First-principles data

r²SCAN gives Co$_{3}$Pd$_{5}$Pt$_{2}$ in P4/mmm, No. 123 a calculated band gap of 0.00 eV.
rVV10 gives C$_{16}$H$_{8}$F$_{6}$O$_{6}$S$_{2}$ in P$\bar{1}$, No. 2 a volume of 11.1 Å³ per atom. When it is measured, the volume is 11.34 Å³/atom (100 K, diffraction).
GGA-PBEsol predicts that GaGeKO$_{4}$ in I$\bar{4}$, No. 82 has a ρ of 3.656 g/cm^3, an average nearest-neighbour interatomic distance of 1.904 angstrom, a unit-cell edge length a of 5.483 angstrom, a length of lattice vector c of 7.418 angstrom and an average of the 4 shortest interatomic distances from the K site of 2.678 angstrom.
r2SCAN+rVV10 predicts that AgNi$_{4}$PdSn$_{8}$ in C2/m, No. 12 has a DOS within ~0.4 eV of E$_{F}$ of 0.329 states/eV per atom.